First-principles data

Calculations on hexagonal AgInZr [#194] with HSE12s yield a lowest optical phonon at the zone centre (negative if imaginary) of 60.37 cm⁻¹.
With AK13, we obtain for monoclinic Ca3O6W [#12] (uniaxial strain ε = -3% along [100]) a calculated smallest direct gap of 3.808 eV.
Measurements on unstrained AsB (zincblende, F-43m) find a band gap of 1.83 eV (single crystal, UV-Vis transmission). With OFR2, we obtain for rhombohedral AsB [#166] (using the BP cell parameters) a calculated band gap of 0.43 eV.
With PBEsol, we obtain for Cu3Ga2 [C2/m] a resistivity at 300 K of 5.6 μΩ cm.
Calculations on tetragonal As2CuGa3Se2 [#115] (under 4.5 GPa) with LDA (remark: without LO-TO splitting) yield a top optical phonon of 298 cm⁻¹.
With PBEsol, we obtain for orthorhombic N2SiSr [#64] an energy of formation of -1.30 eV per atom.
Calculations on orthorhombic N3TiVZr [#44] with LDA yield a calculated band gap of 0.00 eV.
Calculations on hexagonal CeCuGe [#194] (-0.8% (0001) biaxial strain) with r²SCAN (remark: without LO-TO splitting) yield a top optical phonon of 224 cm⁻¹.
With r2SCAN+D3(BJ), we obtain for monoclinic CdCl6V2 [#12] (remark: not the ground state; doubtful) a hole mass (harmonic mean over directions) of 5.489 m_e.
Calculations on monoclinic Cu2O3SSc2 [#8] with evGW0@PBEsol yield a calculated band gap of 2.50 eV.
Calculations on tetragonal AgBaGe [#129] with r2SCAN+SOC yield an energy of formation of -0.38 eV per atom.
With HSE06+D3, we obtain for rhombohedral S2Te [#166] (-3% (0001) biaxial strain) a lowest optical phonon at the zone centre (negative if imaginary) of -32.83 cm⁻¹.
Calculations on tetragonal AuTiZr2 [#123] with r2SCAN-L yield a volume of 20.1 Å³ per atom.
With LAK, we obtain for cubic IrV [#221] a net moment of 0.96 μB per atom.
Calculations on orthorhombic IrRhRuW [#22] with HSE06 yield a calculated band gap of 0.00 eV.
Experiment gives O3SnSr (Pnma) a band gap of 3.93 eV. Calculations on rhombohedral O3SnSr [#167] with vdW-DF3-opt1 yield a calculated band gap of 1.85 eV.
When Bi2Se2Te (R-3m) at ambient pressure is measured, the volume is 29.43 Å³/atom (diffraction). With r2SCAN+rVV10, we obtain for skippenite (Bi2Se2Te) (under 1.5 GPa) a volume of 29.8 Å³ per atom.
Calculations on tetragonal CuHfZr2 [#123] (-0.8% (001) biaxial strain) with rMS-RPBEl yield a volume of 19.8 Å³ per atom.
With HSE06, we obtain for SrPdO3 [P63mc] a calculated band gap of 3.28 eV.
Calculations on cubic MoRuVW [#216] with r²SCAN yield an energy of formation of -0.08 eV per atom.
Calculations on cubic CuGaIrPd [#216] with r²SCAN yield a lattice constant a of 5.994 Å, a density of 13.32 g/cm³, a mean distance to the nearest neighbour of 2.595 Å, a shortest distance from Ga to its first shell of neighbours of 2.595 Å and a longest distance from Ga to its first shell of neighbours of 2.595 Å.
Experimentally, unstrained MgO3Ti (R-3) has a band gap of 3.7 eV (298 K). Calculations on orthorhombic MgO3Ti [#63] (using the MgGeO3 cell parameters) with DD-r2SCANH+SOC yield a calculated smallest direct gap of 4.133 eV.
With PBEsol, we obtain for trigonal Ag2As2La [#164] a bulk modulus of 81 GPa.
With PBEsol, we obtain for trigonal BaSi2 [P-3m1] (-2.4% uniaxial strain along [0001]) a density of states within about 0.2 eV of the Fermi level of 0.414 states/eV per atom, a mean Fermi velocity of 5.762 10⁵ m/s, an energy relative to the unstrained cell of 2.657 meV/atom and a uniaxial stress, positive in tension of -1.509 GPa.
Calculations on rhombohedral ordered BeCd0.5Zn0.5Se2 [#160] with r²SCAN yield a lowest optical phonon at the zone centre (negative if imaginary) of 38.58 cm⁻¹, a mean electronic relative permittivity of 6.064, a long-wavelength refractive index (mean over directions) of 2.463 and a birefringence (extraordinary less ordinary index) of 0.078.
With PBEsol, we obtain for tetragonal Co2Si3V [#115] a bulk modulus of 198 GPa.
Calculations on HfFeGa5 [P4/mmm] with PET-OMat-S (machine-learned potential) yield an energy of formation of -0.31 eV per atom.
With PBEsol, we obtain for cubic ordered Mg0.75Zn0.25Se [#215] a mean electron mass of 0.16 electron masses.
In the lab, KN3 (I4/mcm) shows a volume of 16.62 Å³/atom (diffraction). Calculations on rhombohedral KN3 [#166] with HSEsol yield a volume of 20.0 Å³ per atom.
Calculations on Ga5AlPSb5 [P3m1] with HISS+SOC (remark: doubtful: so small a gap may close between the k-points) yield a calculated band gap of 0.08 eV.
Calculations on tetragonal In3PTe2 [#139] with MACE-MPA-0 (machine-learned potential) (remark: doubtful: it relaxed to a cell whose proportions differ from the given one's by over 8%) yield an energy of formation of -0.19 eV per atom.
Calculations on tetragonal LaNiP2Rh [#119] with PBEsol yield a resistivity at 300 K of 53.7 μΩ cm.